First-principles data

Task: estimate the r²SCAN result for Hf3NbC4(11-20) (No. 166) (8.1 Å thick).
Answer: vacuum work function 3.58 eV

Q: What does r²SCAN give for a 2D sheet of MgSiTe3 (No. 160) (3-layer stack)?
A: The density of states N(E) averaged over approximately E_F ± 0.2 eV is 0.424 states/eV per atom.

Task: estimate the PBE result for ordered Mg0.125Zn0.875O (No. 6).
Answer: a-axis lattice constant 5.678 angstrom, cell length b 3.286 angstrom and c-axis lattice parameter 10.56 angstrom

Q: What does PBE give for Ru3Ga4(0 0 1) (No. 12) (14.3 Å thick)?
A: The vacuum work function is 4.26 eV.

Q: What does PET-OMAD-S (machine-learned potential) give for CuAl3(0 1 0) (No. 12) (7.0 Å thick)?
A: The E_surf is 1.14 J/m^2.

Task: estimate the PBE result for Co2NiSi6 (No. 139).
Answer: density of states N(E) averaged over approximately E_F ± 0.4 eV 0.250 states/eV per atom

Q: What does PBE+D3 give for the (0 1 0) surface plane of gold(III) sulfide (Au2S3) (No. 43) (10.8 Å thick)?
A: The E_vac − E_CBM is 4.91 eV.

Q: What does PBE give for the (010) surface of HfNiGeSi (P21/m) (7.3 Å film)?
A: The vacuum work function is 4.39 eV.

Q: What does LAK give for neutral Te_Tl in Mo3TlTe3 (No. 176) (28-site supercell) (remark: doubtful: the moment doesn't fit the electron count, so bands are partly filled on this k-mesh)?
A: The M_tot per cell is 2 μB and the maximum site-projected spin moment is 0.698 μB.

Task: estimate the PBEsol result for α-lead fluoride(0 1 0) (No. 62) (9.6 Å thick).
Answer: nearest-neighbor distance averaged over all atoms 2.364 angstrom, separation of the film's two opposite outermost atomic planes 7.619 angstrom and shortest nearest-neighbor distance 2.266 angstrom

Q: What does PBEsol give for the (100) surface of CaCO (I4mm) (3.6 Å film)?
A: The E_surf is 0.55 J/m^2.

Q: What does vdW-DF give for a sheet of InGaS2 (R3m) (3 layers) (remark: doubtful)?
A: The ionization potential is 6.35 eV.

Task: estimate the r2SCAN+D3(BJ) result for the (0 0 1) surface plane of stranskiite (CuZn2As2O8) (12.6 Å thick) (remark: doubtful: it includes the strain energy of another functional's geometry).
Answer: E_surf 0.53 J/m^2

Q: What does rev-vdW-DF2 give for ordered PtSi0.5Ge0.5(0 1 0) (No. 26) (12.2 Å thick)?
A: The density of states N(E) averaged over approximately E_F ± 0.2 eV is 0.477 states/eV per atom.

Task: estimate the PBEsol result for SnSi2(1 1 0) (No. 139) (11.8 Å thick) (remark: doubtful: the k-mesh, or the interpolation on it, may be too coarse).
Answer: density of states N(E) averaged over approximately E_F ± 0.2 eV 0.421 states/eV per atom

Task: estimate the r2SCAN+rVV10 result for the (010) surface of InScAl2O6 (P21/c) (7.7 Å film).
Answer: E_surf 1.51 J/m^2

Task: estimate the r2SCAN+D3(BJ) result for ordered ThSe0.5S2.5 (No. 6).
Answer: E_form -1.81 eV per atom

Task: estimate the r²SCAN result for the (1 1 0) surface plane of indium antimonide (InSb) (14.1 Å thick).
Answer: E_surf 0.44 J/m^2

Task: estimate the PBE result for monoclinic gallium(III) sulfide (No. 9).
Answer: E_form -0.68 eV per atom
As measured, it has a formation enthalpy of -122.8 kcal/mol (298 K).

Q: What does LDA give for Y2Sc2InN5(1 1 0) (No. 139) (4.8 Å thick)?
A: The ionization potential is 3.75 eV.

Task: estimate the MACE-MPA-0 (machine-learned potential) result for MnFePdNi3Pt2 (No. 38).
Answer: mean atomic volume 13.3 Å3/atom

Q: What does PET-OMat-S+D3(BJ) (machine-learned potential) give for neutral Mo_i in ordered MoS0.25Se1.75 (No. 6) (24-atom supercell, referenced to the pure elements)?
A: The defect formation enthalpy ΔH_f is 1.81 eV.

Q: What does HSE06 give for the (1 1 0) surface plane of silicon (Si) (7.7 Å film with H-terminated surfaces)?
A: The calculated E_g^dir is 1.889 eV.
In the lab, bulk Si (Fd-3m) shows a smallest direct gap of 3.4 eV (300 K).

Task: estimate the PBE+D3(BJ) result for a 2D sheet of tungsten disulfide (WS2) (No. 31) (1 ML).
Answer: nearest-neighbor distance averaged over all atoms 2.420 angstrom, thickness excluding van der Waals radii 3.495 angstrom, a-axis lattice constant 3.166 angstrom and cell length b 5.680 angstrom

Q: What does LDA give for B2 TiRu(1 1 0) (13.1 Å thick)?
A: The density of states N(E) averaged over approximately E_F ± 0.2 eV is 0.652 states/eV per atom.

Q: What does PBEsol give for LiBiSeTe(1 0 0) (No. 31) (8.9 Å thick)?
A: The nearest-neighbor distance averaged over all atoms is 2.775 angstrom, the separation of the film's two opposite outermost atomic planes is 7.096 angstrom and the shortest nearest-neighbor distance is 2.520 angstrom.

Q: What does HSE06@PBE give for BaNCSCl(0 1 0) (No. 11) (9.3 Å thick)?
A: The calculated E_g^dir is 5.337 eV.

Q: What does LDA give for a (001)-oriented film of gadolinium antimonide (GdSb) (with a thickness of about 9 Å)?
A: The net magnetic moment μ is 3.49 μ_B/atom.

Task: estimate the PBE result for the (110) surface of cubic BAs (F-43m) (5.1 Å film).
Answer: vacuum work function 5.51 eV

Q: What does PBEsol give for a sheet of Bi6Te6SeS2?
A: The ionization potential is 5.43 eV.

Q: What does PBE give for the (111) surface of AuCu3-type YIn3 (Pm-3m) (10.7 Å film)?
A: The E_surf is 0.66 J/m^2.

Task: estimate the PBE+D3(BJ) result for ordered Mo0.5W0.5S2 (No. 187).
Answer: calculated widest gap in the density of states around E_F 0.795 eV and calculated E_gap (HOMO-LUMO) 0.795 eV
Measurements on Mo0.5W0.5S2 (alloy, P63/mmc) find a band gap of 1.4 eV (photoluminescence at ambient conditions).